Computed values

Zr8SbSi7O32 (I-4)
functional: PBE0
remark: the magnetic order is undecided
highest magnetic moment on any atom: 0.13 μB
saturation magnetic polarisation Js: 0.02 T

ThSc2Fe9 (R-3m)
functional: DFT-r2SCAN
highest magnetic moment on any atom: 2.61 μB
saturation magnetic polarisation Js: 1.21 T
absolute value of the spin polarization at EF: 43 %
magnetic energy difference ΔE = E_other − EFM (lowest-energy other order): 76 meV per magnetic atom

(01-12)-oriented Zn16AuZr2 surface (#160)
functional: DFT-r2SCAN
surface energy γ: 1.31 J/m²

NaSr3Be3(BO3)3F4 (R3m)
functional: HSEsol
average volume per atom: 11.3 Å³ per atom
observed: volume = 11.38 Å³/atom (93 K, diffraction)

Ag3Ge5P6 (#217)
functional: DFT-r2SCAN
shear modulus μ: 41 GPa
elastic modulus (E): 103 GPa

(110)-oriented Mn4C surface (#221)
functional: DFT-r2SCAN
surface energy γ: 2.30 J/m²

SnAuCa (#44)
functional: DFT-r2SCAN
compression modulus: 62 GPa

RuY6O12 (#148)
functional: DFT-r2SCAN
remark: the magnetic order is undecided
highest magnetic moment on any atom: 1.10 μB
saturation magnetic polarisation Js: 0.09 T
magnetic energy difference ΔE = E_other − EFM (lowest-energy other order): 1 meV per magnetic atom

(221)-oriented Y8C3O2 surface (#12)
functional: DFT (LDA)
electron work function: 2.88 eV

(010)-oriented AuIrBa6 surface (#12)
functional: DFT-r2SCAN
remark: on (010), next to Ba
EFS(H2 dissociation, adjacent fragments, r²SCAN): -1.04 eV

(010)-oriented Al3Co5 surface (#65)
functional: DFT-r2SCAN
surface energy γ: 2.30 J/m²

(01-15)-oriented Ni4CdO8 surface (#166)
functional: DFT-r2SCAN
surface energy γ: 0.99 J/m²

MnGe2Se4 (Cc)
functional: DFT-r2SCAN
crystal density: 4.54 g cm⁻³
E_hull (compound itself excluded from the hull): 76 meV atom⁻¹
cohesive energy: 3.41 eV/atom

MgY2Se4 (#227)
functional: the study of doping limits (r2SCAN+rVV10, against HSE06's band edges)
depth of the n-type pinning level below the bottom of the conduction band: -0.64 eV
p-type Fermi-level pinning energy above the valence-band maximum: 0.48 eV

Cu2SrAs2 (#139)
functional: r2SCANh
E_f: -0.62 eV/atom

InAuCa (#62), neutral gold vacancy (V_Au), gold-rich environment
functional: DFT-r2SCAN
energy of formation: 1.75 eV

(114)-oriented Al5Ti2Hf surface (#139)
functional: DFT-r2SCAN
surface energy γ: 1.74 J/m²

(201)-oriented GaY4Te3 surface (#65)
functional: DFT-r2SCAN
surface energy γ: 0.56 J/m²

AgPtAsS2 (Cmc21)
functional: DFT-r2SCAN
magnetic moment: 0.00 Bohr magnetons per atom

orthorhombic ScLaO3 (#62)
functional: DFT-r2SCAN
magnetic moment: 0.00 Bohr magnetons per atom

Ga7InN8 (#216)
functional: DFT-r2SCAN
E_f: -0.54 eV/atom

ZnCu2SiTeS3 (#8)
functional: r2SCAN+rVV10
magnetic moment: 0.00 Bohr magnetons per atom

(110)-oriented AlInCdO4 surface (#63)
functional: DFT-r2SCAN
surface energy γ: 1.15 J/m²

ScBi31Ca16O64 (#8)
functional: r2SCAN+rVV10
calculated band-gap energy: 2.15 eV